{"formula": "WAgNi4", "sg": "F-43m, no. 216", "xc": "DFT (PBEsol)", "average volume per atom [Å^3/atom]": 12}
{"formula": "W2SnP", "sg": "P4mm", "xc": "r2SCAN+rVV10", "average volume per atom [Å^3/atom]": 16}
{"formula": "ordered Ga0.2Al0.8N", "sg": "Imm2, no. 44", "xc": "r2SCAN meta-GGA", "average volume per atom [Å^3/atom]": 11}
{"formula": "WAlO4", "sg": "P21/c", "xc": "BEEF-vdW", "average volume per atom [Å^3/atom]": 10, "experimental value": "WAlO4 (C2/m): volume = 9.78 Å³/atom (diffraction)"}